First-principles data

formula & space group & case & functional & theoretical band-gap energy [eV] & experiment \\
\hline
CaZnGe & P63/mmc & (11-20) surface, 6.4 Å film & hybrid DFT (HSE06) & 0.00 & - \\
Ti$_2$MnIn (110) surface & P4/mmm & 4.3 Å slab & HISS & 0.00 & - \\
La$_2$AgSi & - & (010) thin film, around 9 Å in thickness, indices relative to the ordered structure's axes, outermost Ag exchanged for Li & hybrid DFT (HSE06) & 0.00 & - \\
In4BiP3 & Imma & - & hybrid DFT (HSE06) & 0.43 & - \\
Mn$_2$FePdNi$_2$ (110) surface & P4mm & 7.7 Å slab & hybrid DFT (HSE06) & 0.00 & - \\
UB$_2$C (001) surface & Pmma & 4.1 Å slab & DFT (r2SCAN) & 0.00 & bulk UB2C (β, rhombohedral, R-3m): band gap 0 eV (a metal, no gap) \\
Cd$_2$HgSe$_2$Te (010) surface & Cm & 4.4 Å slab & hybrid DFT (HSE06) & 2.44 & - \\
LaCeInGe$_2$ & Cmmm & - & DFT (PBEsol) & 0.00 & - \\
Rh$_2$Ni & P-3m1 & - & hybrid DFT (HSE06) & 0.00 & - \\
FeRh$_4$ZnPb$_2$ & P4/mmm & - & DFT (r2SCAN) & 0.00 & - \\
ordered PbHf$_{2.5}$Zr$_{0.5}$O$_7$ & Pm & - & hybrid DFT (HSE06) & 4.29 & - \\
TaW$_5$ (110) surface & C2/m & 6.0 Å slab & hybrid DFT (HSE06) & 0.00 & - \\
ZrIr$_2$Si (001) surface & Cmcm & 10.3 Å slab & hybrid DFT (HSE06) & 0.00 & - \\
YSc$_2$Sb$_3$ (100) surface & I4/mmm & 4.2 Å slab & r²SCAN+SOC & 0.73 & - \\
Heusler HfNi$_2$Ga & - & - & rMGGAC & 0.00 & - \\
InSn$_3$Bi & P2$_1$/m & - & hybrid DFT (HSE06) & 0.00 & - \\
ScPd$_7$Ga$_2$ (100) surface & I4/mmm & 4.0 Å slab & hybrid DFT (HSE06) & 0.00 & - \\
Al$_2$GaN$_3$ & Immm & - & evGW0@r²SCAN & 4.52 & Al2GaN3 (alloy, P63mc): band gap 4.87 eV (film, optical transmittance and reflectance) \\
YAsS & Pnma & (010) surface, 3.8 Å film & hybrid DFT (HSE06) & 1.10 & - \\
SrLaPt2P2 & P-3m1 & - & HISS & 0.00 & - \\
Sr2SnBiO6 & Fm-3m & - & hybrid DFT (HSE06) & 0.00 & - \\
CaMg$_2$Rh (010) surface & Pnma & 11.7 Å slab & DFT (PBEsol) & 0.00 & - \\
ordered Ga$_{0.75}$Al$_{0.25}$P$_{0.25}$Sb$_{0.75}$ & - & (11-20) thin film, around 8 Å in thickness, indices relative to the ordered structure's axes, outermost Sb exchanged for Bi & BEEF-vdW & 0.84 & - \\
Co$_2$AgSn$_4$ (0001) surface & R-3m & 9.0 Å slab & HISS & 0.00 & - \\